First-principles data

Task: estimate the r2SCAN result for InN (indium nitride).
Answer: cell volume per atom 16 Å^3/atom
Experiment gives it a volume of 15.39 Å³/atom (diffraction).